DFT results

compound, symmetry, system, theory, remark, result, experiment
Bi2O2Se, I4/mmm, -, HSEsol, -, clamped-ion dielectric permittivity ε(∞) 10.6, "electronic permittivity 13.3 (single crystal, in the basal plane, infrared reflectivity fit)"
ZrGeO4, I41/a, -, "PET-OMat, Reuss's bound at 300 K, on a structure that the potential relaxed and DFT didn't", -, bulk modulus 191 GPa, bulk modulus 238 GPa
δ-TaN, -, -, vdW-DF3-opt2, -, E_form -1.06 eV/atom, TaN (phase not stated): formation enthalpy -58.2 kcal/mol (298 K)
BaZnF4, Cmc2_1, -, r2SCAN+D3, -, isotropic modulus of rigidity 28.1 GPa; Young's modulus (isotropic average) 73.2 GPa; effective isotropic Poisson ratio 0.304; c11 143 GPa; c12 44.8 GPa; c13 67.9 GPa, -
neodymium orthoferrite (NdFeO3), -, -, RPBE, 4f moments left out, spin moment at the Fe site 3.62 μ_B, "ordered moment 4.57 μB (for Fe, 43 K, neutron powder diffraction)"
full-Heusler Co2MnGe, -, -, GGA-PBE, -, cell volume per atom 11.8 Å³ per atom, -
Ti5Ge3, P6_3/mcm, -, PBE+D3, -, cell volume per atom 15.6 Å³ per atom, volume 16.06 Å³/atom (diffraction)
CsNO3-II, -, -, "PET-MAD (a learned potential that was trained on r2SCAN), at its own relaxed structure and not DFT's", -, E_form -1.08 eV/atom, "formation enthalpy -506.1 kJ/mol (298.15 K, National Bureau of Standards evaluation of thermochemical measurements)"
sperrylite (PtAs2), -, -, GGA-PBE, -, longitudinal sound velocity 4.91 km s⁻¹; transverse sound velocity 2.86 km s⁻¹; θ_Debye 354 K, Debye temperature 325 K (approximate)
CeOs4P12, Im-3, -, r2SCANh, -, cell volume per atom 15.4 Å³ per atom, -
NaCl-type NdN, -, on the r2SCAN structure, HSE06 hybrid DFT, 4f levels left out, calculated E_g (direct) 0.71 eV, -
α-As2Te3, C2/m, -, r2SCAN+rVV10, -, cohesive energy 2.73 eV/atom, cohesive energy 2.64 eV per atom (heats of formation)
beta-PdH, -, on the r2SCAN structure, RPA, -, bulk modulus 176 GPa, bulk modulus 159 GPa (X-ray diffraction to 100 GPa)
Pt2Al3, P-3m1, -, HSEsol, -, length of lattice vector a 4.198 angstrom; lattice constant c 5.130 angstrom, "a = 4.207, c = 5.173 Å (Ni2Al3 type, powder XRD with LaB6 standard)"
Ag2MoO4, Fd-3m, -, HSE06 hybrid DFT, -, cell volume per atom 14.8 Å³ per atom, "volume 14.45 Å³/atom (298 K, diffraction)"
IrSi3, P6_3mc, -, AM05, -, magnetic moment 0.00 μ_B/atom, -
CuSO4·5H2O, P-1, -, r2SCAN meta-GGA, -, calculated E_g (direct) 1.61 eV, -
CsNbB2O6, Pmn21, -, HSE06+D3, -, calculated band gap 4.91 eV, -
tetragonal BiOBr, P4/nmm, -, PBE0, -, cell volume per atom 23.3 Å³ per atom, volume 20.64 Å³/atom (diffraction)
PbB4O7, Pmn2_1, -, r2SCAN meta-GGA, -, E_form -2.42 eV/atom, "formation enthalpy -2858 kJ/mol, or -2.468 eV/atom (298 K)"
Tl2SnS3, C2/m, -, optB88-vdW, -, calculated E_g (direct) 0.75 eV, band gap 1.44 eV (monoclinic)
FeB-type TiB, -, -, r2SCANh, -, cell volume per atom 10.5 Å³ per atom, volume 10.67 Å³/atom (diffraction)
RbPb2Cl5, P21/c, -, HSE06 hybrid DFT, -, cell volume per atom 29.7 Å³ per atom, -
olivine-type Tm2ZnS4, -, -, revPBE, -, cell volume per atom 24.0 Å³ per atom, volume 23.21 Å³/atom (diffraction)